Simulation summary

BaSrAg₆In (P3m1) by hybrid DFT (HSE06) => theoretical band gap 0.00 eV
Rh3In (Pmmn) by HSE12 => theoretical band gap 0.00 eV
Bi₂Te₂Se (P2₁/m) by DFT (r2SCAN) => theoretical band gap 0.63 eV [lab value: Bi2Te2Se (kawazulite, rhombohedral tetradymite-type, R-3m): band gap = 0.3 eV (single crystal, 295 K, infrared reflectance with Kramers-Kronig analysis)]
Ti2Nb2CN3 (P4mm) by r2SCAN+rVV10 => theoretical band gap 0.00 eV
La2PdN2 (I4/mmm) by vdW-DF3-opt1 (remark: doubtful: the gap is so narrow that the bands may be crossed or inverted) => theoretical band gap 0.12 eV
(001)-oriented Zr₈Cu surface (I4/mmm), d_slab = 4.2 Å by hybrid DFT (HSE06) => theoretical band gap 0.00 eV
Fr3IrF6 (Fm-3m), (110) surface, 13.6 Å film by BEEF-vdW (remark: doubtful: the cells may differ in a second way, such as a distortion that only some of them made, so their differences needn't come from the stated change) => theoretical band gap 1.16 eV
(100)-oriented TaNbWSi₆ surface (Fmm2), d_slab = 9.2 Å by hybrid DFT (HSE06) => theoretical band gap 0.00 eV
(100)-oriented β-tungsten monoboride surface, d_slab = 9.5 Å by hybrid DFT (HSE06) => theoretical band gap 0.00 eV [lab value: bulk WB (β, orthorhombic Bf CrB-type, Cmcm): band gap = 0 eV (metallic, no gap)]
(110)-oriented α-manganese(IV) oxide surface, d_slab = 13.7 Å by DFT (PBEsol) (remark: not the ground state; doubtful: the gap is so narrow that the bands may be crossed or inverted) => theoretical band gap 0.03 eV [lab value: bulk MnO2 (α, I4/m): band gap = 1.3 eV]
SrSbO₃ (C2/m) by hybrid DFT (HSE06) => theoretical band gap 1.89 eV
Ta₃NbMn₂, (110) slab, thickness ≈ 9 Å, indexed as {110} in the underlying cubic cell, Ti substituted for the outermost Mn by hybrid DFT (HSE06) => theoretical band gap 0.00 eV
SrIr2Si2 (Fmmm) by DFT (PBEsol) (remark: doubtful: it relaxed to a cell whose proportions differ from the given one's by over 8%) => theoretical band gap 0.00 eV
(100)-oriented KHSe₃ surface (P1̄), d_slab = 18.9 Å by HISS => theoretical band gap 2.09 eV
TiCrMnAl (F4̄3m) by rMS-RPBEl (remark: doubtful) => theoretical band gap 0.00 eV
(001)-oriented Nb₆Mo₅Mn surface (Immm), d_slab = 13.4 Å by HISS => theoretical band gap 0.00 eV